We ran vdW-DF3-opt1 on Zn₂In (No. 63) and found that its cell volume per atom is 18.3 A^3/atom.
When In₄AlNSb₄ (No. 160) is calculated with r²SCAN (remark: without LO-TO splitting), the highest phonon wavenumber at q = 0 (without LO–TO splitting) is 513 cm^-1.
We ran HISS on Sc₄As₃S (No. 65) (biaxially strained by -1% in the (001) plane) and found that its cell volume per atom is 19.4 A^3/atom.
When ReRh₂ (No. 71) is calculated with r²SCAN, the density of electronic states g(E) within roughly 0.2 eV on either side of the Fermi level is 0.827 states/eV per atom, the mean Fermi speed is 4.814 10⁵ m/s, the Drude plasma energy ħω_p averaged over directions is 7.010 eV and the mean ρ_0 × λ over crystal directions is 6.586 10⁻¹⁶ Ω m².
When 1T-titanium disulfide (-1% strain applied along the [11-20] axis) is calculated with rVV10, the cell volume per atom is 19.4 A^3/atom. In the lab, unstrained TiS2 (P-3m1) shows a volume of 18.96 Å³/atom (diffraction).
When La2Ru4ZnSn3 (P-4m2) is calculated with HSE12s+SOC, the density of electronic states g(E) within roughly 0.2 eV on either side of the Fermi level is 0.359 states/eV per atom.
When ZnInGaZrN₄ (No. 6) is calculated with HSE06 (remark: without LO-TO splitting), the highest phonon wavenumber at q = 0 (without LO–TO splitting) is 725 cm^-1.
We ran MACE-MPA-0 (machine-learned potential) on pyrochlore Lu₂V₂O₇ (No. 227) and found that its cell volume per atom is 11.3 A^3/atom.
When LuScCu2O2Se2 (P4mm) is calculated with PBEsol, the C33 is 129.0 GPa, the C44 is 17.55 GPa, the Voigt-Reuss-Hill Poisson ratio ν_VRH is 0.343, the longitudinal wave velocity of the polycrystalline aggregate is 4.397 km/s, the transverse elastic wave velocity in the polycrystal is 2.151 km/s and the Debye temperature Θ_D from the average sound velocity is 292.3 K.
We ran MACE-MPA-0 (machine-learned potential) on YIr₂Al₃ (No. 191) and found that its C44 is 74.68 GPa, its Voigt-Reuss-Hill Poisson ratio ν_VRH is 0.274, its longitudinal wave velocity of the polycrystalline aggregate is 5.047 km/s, its transverse elastic wave velocity in the polycrystal is 2.817 km/s and its Debye temperature Θ_D from the average sound velocity is 360.3 K.
We ran r²SCAN on MnFeIn₂ (No. 225) and found that its magnetization M is 1.54 μB/atom.
When SnGeSi4 (P3m1) (at 1 GPa) is calculated with PBE0-1/3, the calculated bandgap is 1.73 eV.
We ran PBEsol on V₃Cr₂W₇ (No. 71) and found that its bulk elastic modulus is 287 GPa.
When ZrRuN (No. 129) is calculated with r²SCAN, the cell volume per atom is 12.8 A^3/atom.
We ran rVV10 on Mo₂Se₃Te (No. 187) (remark: without LO-TO splitting) and found that its highest phonon wavenumber at q = 0 (without LO–TO splitting) is 325 cm^-1.
We ran r²SCAN on HfSSe (P3m1) (remark: doubtful: it includes the strain energy of another functional's geometry) and found that its heat of formation is -1.46 eV per atom.